Calculated properties

We ran DFT-PBEsol on MgNi3O4 (#166) (ε_biax = -1.2% in the (11-20) plane) and found that its unit-cell edge length a is 5.817 Å, its c is 7.060 Å, its D_calc is 6.294 g/cm3, its ⟨dNN⟩ is 2.042 Å, its shortest Mg–X distance (X in the first shell) is 2.042 Å and its longest center-to-vertex distance in the Mg coordination polyhedron is 2.066 Å. When zincblende Sn0.5Ge0.5 (+0.5% uniaxial strain parallel to [111]) is calculated with DFT-PBE, the unit-cell edge length a is 6.220 Å, the D_calc is 5.280 g/cm3, the ⟨dNN⟩ is 2.692 Å, the shortest Sn–X distance (X in the first shell) is 2.692 Å, the longest center-to-vertex distance in the Sn coordination polyhedron is 2.697 Å and the average strain perpendicular to the loading direction is -0.102 %. We ran PBE+D3(BJ) on ordered GaTe0.125Se0.875 (#156) and found that its unit-cell edge length a is 3.819 Å, its c is 32.02 Å, its D_calc is 5.083 g/cm3, its ⟨dNN⟩ is 2.480 Å, its shortest Te–X distance (X in the first shell) is 2.612 Å and its longest center-to-vertex distance in the Te coordination polyhedron is 2.612 Å. We ran DFT-PBEsol on YScAuGa (P-43m) (at 3 GPa) and found that its unit-cell edge length a is 6.825 Å, its D_calc is 8.368 g/cm3, its ⟨dNN⟩ is 2.918 Å, its shortest Y–X distance (X in the first shell) is 2.906 Å, its longest center-to-vertex distance in the Y coordination polyhedron is 3.005 Å and its volume change is -3.037 %. We ran DFT-PBEsol on BaCa2Ti3O9 (#65) and found that its unit-cell edge length a is 5.520 Å, its b-axis length is 16.48 Å, its c is 3.893 Å, its D_calc is 4.736 g/cm3, its ⟨dNN⟩ is 2.086 Å and its shortest Ti–X distance (X in the first shell) is 1.920 Å. When TiNbCN (Cm) (+0.75% biaxial strain in the (001) plane) is calculated with DFT (r2SCAN), the unit-cell edge length a is 13.60 Å, the b-axis length is 3.106 Å, the c is 6.167 Å, the D_calc is 6.565 g/cm3, the ⟨dNN⟩ is 2.160 Å and the shortest Ti–X distance (X in the first shell) is 2.118 Å. When CdPbSb2 (#115) (external pressure of 2 GPa) is calculated with DFT-PBE, the unit-cell edge length a is 4.701 Å, the c is 6.516 Å, the D_calc is 6.494 g/cm3, the ⟨dNN⟩ is 2.827 Å and the average distance from the Sb site to its 4 nearest neighbors is 2.861 Å. When LaNi2P2 (#139) is calculated with DFT-PBE, the unit-cell edge length a is 4.010 Å, the c is 9.653 Å, the D_calc is 6.809 g/cm3 and the ⟨dNN⟩ is 2.470 Å. Experimentally, it has a = 4.014, c = 9.647 Å (room-temperature powder XRD). When scheelite LaNbO4 is calculated with DFT-PBE, the unit-cell edge length a is 5.432 Å, the c is 11.74 Å, the D_calc is 5.671 g/cm3, the ⟨dNN⟩ is 1.983 Å, the shortest Nb–X distance (X in the first shell) is 1.875 Å and the longest center-to-vertex distance in the Nb coordination polyhedron is 1.875 Å. Measurements on LaNbO4 (monoclinic, C2/c) find a density of 5.906 g/cm³ (powder, X-ray density, XRD unit cell). When InBGaAl2P5 (#160) is calculated with DFT-PBEsol, the unit-cell edge length a is 3.786 Å, the c is 47.19 Å, the D_calc is 3.437 g/cm3 and the ⟨dNN⟩ is 2.267 Å. When ordered In0.25Ga0.75N (#156) (-1% uniaxial strain parallel to [0001]) is calculated with DFT-PBEsol, the unit-cell edge length a is 3.271 Å, the c is 10.60 Å, the D_calc is 6.427 g/cm3, the ⟨dNN⟩ is 1.956 Å, the shortest In–X distance (X in the first shell) is 2.071 Å and the longest center-to-vertex distance in the In coordination polyhedron is 2.155 Å. When GeSi2O6 (#5) (-1% uniaxial strain parallel to [001]) is calculated with DFT-PBE, the unit-cell edge length a is 8.833 Å, the b-axis length is 5.007 Å, the c is 5.517 Å, the D_calc is 3.060 g/cm3, the ⟨dNN⟩ is 1.644 Å and the shortest Ge–X distance (X in the first shell) is 1.754 Å. When an isolated sheet of AlCl3 is calculated with DFT-PBE, the unit-cell edge length a is 6.030 Å, the ⟨dNN⟩ is 2.346 Å, the z_max − z_min of the atomic positions is 2.678 Å, the shortest Cl–X distance (X in the first shell) is 2.346 Å and the longest center-to-vertex distance in the Cl coordination polyhedron is 2.346 Å. We ran DFT-PBEsol on LaRu3Si2 (#191) (ε_biax = +1.5% in the (0001) plane) and found that its unit-cell edge length a is 5.693 Å, its D_calc is 8.391 g/cm3, its ⟨dNN⟩ is 2.552 Å, its shortest Ru–X distance (X in the first shell) is 2.405 Å and its longest center-to-vertex distance in the Ru coordination polyhedron is 2.405 Å. In the lab, unstrained LaRu3Si2 (P6/mmm) shows a = 5.676, c = 3.558 Å (powder XRD at room temperature). When Si2CGe (#156) is calculated with DFT-PBE, the unit-cell edge length a is 3.480 Å, the c is 11.81 Å, the D_calc is 3.773 g/cm3, the ⟨dNN⟩ is 2.068 Å, the shortest C–X distance (X in the first shell) is 1.901 Å and the longest center-to-vertex distance in the C coordination polyhedron is 2.083 Å. When Heusler LuCu2In (Fm-3m) is calculated with DFT-PBEsol, the unit-cell edge length a is 6.446 Å, the D_calc is 10.34 g/cm3 and the ⟨dNN⟩ is 2.791 Å. Experiment gives it a = 6.509 Å (diffraction). When TaRuIrCo (#47) (ε_biax = -0.5% in the (100) plane) is calculated with DFT (r2SCAN), the unit-cell edge length a is 3.786 Å, the b-axis length is 3.784 Å, the c is 3.837 Å, the D_calc is 16.11 g/cm3, the ⟨dNN⟩ is 2.676 Å and the shortest Ir–X distance (X in the first shell) is 2.676 Å. We ran DFT-PBEsol on BaAlBO3F2 (#190) and found that its unit-cell edge length a is 4.879 Å, its c is 9.336 Å, its D_calc is 4.506 g/cm3, its ⟨dNN⟩ is 1.733 Å, its shortest O–X distance (X in the first shell) is 1.378 Å and its longest center-to-vertex distance in the O coordination polyhedron is 1.378 Å. When it is measured, a = 4.888, c = 9.403 Å (single crystal, 296 K, single-crystal X-ray diffraction). We ran DFT (r2SCAN) on ordered W0.375Mo0.625N (#187) and found that its unit-cell edge length a is 2.848 Å, its c is 22.98 Å, its D_calc is 11.77 g/cm3, its ⟨dNN⟩ is 2.159 Å, its shortest Mo–X distance (X in the first shell) is 2.136 Å and its longest center-to-vertex distance in the Mo coordination polyhedron is 2.217 Å. We ran DFT (LDA) on InAlNSb (#160) (ε_biax = +2% in the (0001) plane) and found that its unit-cell edge length a is 3.920 Å, its c is 19.30 Å, its D_calc is 5.382 g/cm3, its ⟨dNN⟩ is 2.152 Å, its shortest N–X distance (X in the first shell) is 1.849 Å and its longest center-to-vertex distance in the N coordination polyhedron is 1.849 Å. We ran DFT (LDA) on Mg2ZnO3 (P-3m1) (-1.2% biaxial strain in the (0001) plane) and found that its unit-cell edge length a is 2.927 Å, its c is 7.271 Å, its D_calc is 4.985 g/cm3, its ⟨dNN⟩ is 2.070 Å, its shortest Mg–X distance (X in the first shell) is 2.060 Å and its longest center-to-vertex distance in the Mg coordination polyhedron is 2.076 Å. When BaSrZr2O6 (#123) (ε_biax = +1.5% in the (001) plane) is calculated with DFT-PBEsol, the unit-cell edge length a is 4.220 Å, the c is 8.258 Å, the D_calc is 5.685 g/cm3, the ⟨dNN⟩ is 2.255 Å, the shortest Sr–X distance (X in the first shell) is 2.916 Å and the longest center-to-vertex distance in the Sr coordination polyhedron is 2.984 Å. We ran DFT-PBEsol on Bi3Sb (#6) and found that its unit-cell edge length a is 4.644 Å, its b-axis length is 4.481 Å, its c is 6.453 Å, its D_calc is 9.272 g/cm3, its ⟨dNN⟩ is 3.023 Å and its β (conventional cell) is 93.05 deg. We ran DFT-PBEsol on Li2AgNbO4 (#187) (external pressure of 12 GPa) and found that its unit-cell edge length a is 3.435 Å, its c is 8.730 Å, its D_calc is 5.187 g/cm3, its ⟨dNN⟩ is 1.959 Å, its shortest O–X distance (X in the first shell) is 1.879 Å and its longest center-to-vertex distance in the O coordination polyhedron is 2.044 Å. We ran DFT-PBE on Dy3CoAlS7 (P63) and found that its unit-cell edge length a is 9.511 Å and its c is 6.157 Å. We ran DFT-PBE on ordered W0.25Mo0.75N (#187) (ε_biax = +1.5% in the (0001) plane) and found that its unit-cell edge length a is 2.904 Å, its c is 11.36 Å, its D_calc is 10.56 g/cm3, its ⟨dNN⟩ is 2.170 Å, its shortest N–X distance (X in the first shell) is 2.147 Å and its longest center-to-vertex distance in the N coordination polyhedron is 2.268 Å. We ran DFT-PBE on InGaPSb (#160) and found that its unit-cell edge length a is 4.286 Å, its c is 21.42 Å, its D_calc is 4.929 g/cm3 and its ⟨dNN⟩ is 2.594 Å. When rocksalt SrO (external pressure of 8 GPa) is calculated with DFT (r2SCAN), the unit-cell edge length a is 5.046 Å, the D_calc is 5.357 g/cm3, the ⟨dNN⟩ is 2.523 Å, the shortest O–X distance (X in the first shell) is 2.523 Å, the longest center-to-vertex distance in the O coordination polyhedron is 2.523 Å and the volume change is -6.994 %. Experiment gives SrO (NaCl type, Fm-3m) at ambient pressure a = 5.162 Å (298 K). Experiment gives SrO (rock salt, Fm-3m) at ambient pressure a density of 4.99 g/cm³ (300 K, X-ray density). We ran DFT-PBEsol on MnFePd3Co3 (P2/m) (+4.5% biaxial strain in the (010) plane) and found that its unit-cell edge length a is 5.463 Å, its b-axis length is 3.453 Å, its c is 5.487 Å, its D_calc is 9.738 g/cm3, its ⟨dNN⟩ is 2.563 Å and its shortest Fe–X distance (X in the first shell) is 2.570 Å. We ran PBE+D3(BJ) on Ga8Te2Se5S (#156) (-1% uniaxial strain parallel to [11-20]) and found that its unit-cell edge length a is 3.833 Å, its c is 32.16 Å, its D_calc is 5.062 g/cm3, its ⟨dNN⟩ is 2.478 Å, its shortest Ga–X distance (X in the first shell) is 2.413 Å and its longest center-to-vertex distance in the Ga coordination polyhedron is 2.616 Å. When Ti3Pt3Ge2Si (#156) (ε_biax = -1% in the (0001) plane) is calculated with DFT-PBE, the unit-cell edge length a is 4.170 Å, the c is 10.41 Å, the D_calc is 9.558 g/cm3, the ⟨dNN⟩ is 2.556 Å, the shortest Pt–X distance (X in the first shell) is 2.529 Å and the longest center-to-vertex distance in the Pt coordination polyhedron is 2.629 Å. We ran DFT-PBE on Mn5Au4Si6 (#71) and found that its unit-cell edge length a is 3.651 Å, its b-axis length is 10.74 Å and its c is 11.23 Å.